Simulation summary

Calculations on MgZnS2 [P3m1] (+1% uniaxial strain along [1-100]) with vdW-DF-cx yield a volume of 21.7 Å³/atom.

With r²SCAN, we obtain for cooperite (PtS) a volume of 18.7 Å³/atom. When it is measured, the volume is 18.36 Å³/atom (diffraction).

Calculations on NbZr<sub>3</sub>CN<sub>3</sub> [Amm2, #38] with PET-MAD-S 1.6 (machine-learned potential) yield a volume of 12.0 Å³/atom.

With GGA-PBEsol, we obtain for SbAlF<sub>6</sub> [R-3, #148] a volume of 14.3 Å³/atom.

With HSE, we obtain for SnAlV<sub>3</sub>Nb<sub>3</sub> [R3, #146] a volume of 16.1 Å³/atom.

With HSEsol+SOC, we obtain for MgZnTe2 [I-42d] (-0.5% biaxial strain in the (110) plane) a volume of 30.3 Å³/atom.

With r²SCAN, we obtain for L12 AlCu<sub>3</sub> a volume of 12.1 Å³/atom.

Calculations on NaK<sub>3</sub>O<sub>2</sub> [P-4m2, #115] with GGA-PBEsol yield a volume of 19.7 Å³/atom.

With BEEF-vdW, we obtain for AlZr<sub>2</sub>Mg [P4/mmm, #123] a volume of 21.0 Å³/atom.

With PET-MAD-S 1.6+D3(BJ) (machine-learned potential), we obtain for Pb<sub>2</sub>Sn<sub>3</sub>Si<sub>3</sub> [P3m1, #156] (-0.5% biaxial strain parallel to (10-10)) a volume of 30.2 Å³/atom.

With r²SCAN, we obtain for GaNaO<sub>2</sub> [I-42d, #122] (-3% biaxial strain parallel to (100)) a volume of 12.3 Å³/atom. Experimentally, unstrained GaNaO2 (Pna21) has a volume of 13.12 Å³/atom (diffraction).

With r²SCAN, we obtain for Ga<sub>3</sub>In<sub>2</sub>P<sub>4</sub>Sb [Cm, #8] a volume of 24.0 Å³/atom.

With GGA-PBEsol, we obtain for Rh3Cu6InSn2 [C2/m] a volume of 14.0 Å³/atom.

With rVV10, we obtain for H<sub>4</sub>SnP<sub>2</sub>F<sub>2</sub> [C2/m, #12] a volume of 14.6 Å³/atom.

Calculations on MgLiAs [F-43m, #216] with LDA yield a volume of 18.8 Å³/atom.

With r2SCAN+rVV10, we obtain for MoNi2 [C2/c] a volume of 11.9 Å³/atom.

With r²SCAN, we obtain for Ti<sub>2</sub>N<sub>2</sub>O [C2/m, #12] a volume of 10.9 Å³/atom.

Calculations on Ti<sub>4</sub>PAsBiSb [P2/m, #10] with HSE yield a volume of 18.8 Å³/atom.

Calculations on Cd<sub>3</sub>BeS<sub>4</sub> [P-43m, #215] (+0.5% biaxial strain parallel to (001)) with GGA-PBEsol yield a volume of 21.7 Å³/atom.

With HSE, we obtain for Sn<sub>5</sub>S<sub>4</sub>Se [R-3m, #166] a volume of 25.0 Å³/atom.

With rVV10, we obtain for TaF<sub>2</sub>Cl<sub>2</sub> [P2/c, #13] (pressure: 4.5 GPa) a volume of 16.8 Å³/atom.

Calculations on InN [F-43m, #216] (under uniaxial strain of -1.2% in the [111] direction) with PET-MAD-S 1.6+D3(BJ) (machine-learned potential) yield a volume of 15.4 Å³/atom. Experimentally, unstrained InN (P63mc) has a volume of 15.39 Å³/atom (diffraction).

With LDA, we obtain for RbNbO3 [R3m] a volume of 12.9 Å³/atom. When RbNbO3 (P-1) is measured, the volume is 17.27 Å³/atom (diffraction).

With r²SCAN, we obtain for AuAg<sub>2</sub>Pd<sub>6</sub>Lu<sub>3</sub> [C2/m, #12] a volume of 17.2 Å³/atom.

Calculations on AlSc<sub>2</sub>N<sub>3</sub> [Immm, #71] with PET-OMAD-S (machine-learned potential) yield a volume of 10.3 Å³/atom.

Calculations on Pd7Sb [Fm-3m] with r²SCAN yield a volume of 15.5 Å³/atom.

With r2SCAN+D3(BJ)-ATM, we obtain for MgCs<sub>2</sub>I<sub>2</sub>Br<sub>2</sub> [I4/mmm, #139] a volume of 39.8 Å³/atom.

With PET-OMat-S (machine-learned potential), we obtain for Au<sub>2</sub>YSi<sub>2</sub> [I4/mmm, #139] a volume of 18.7 Å³/atom.

With GGA-PBEsol, we obtain for Ag<sub>2</sub>BaSiTe<sub>4</sub> [I222, #23] a volume of 30.5 Å³/atom.

With BEEF-vdW, we obtain for Ag3TaS3Te [R3m] a volume of 30.6 Å³/atom.

Calculations on In<sub>2</sub>KF<sub>7</sub> [Cmmm, #65] with GGA-PBEsol yield a volume of 15.1 Å³/atom. In experiments on In2KF7 (P21/m), the volume is 14.44 Å³/atom (diffraction).

With GGA-PBEsol, we obtain for MgCaTe<sub>2</sub> [Cmcm, #63] a volume of 31.2 Å³/atom.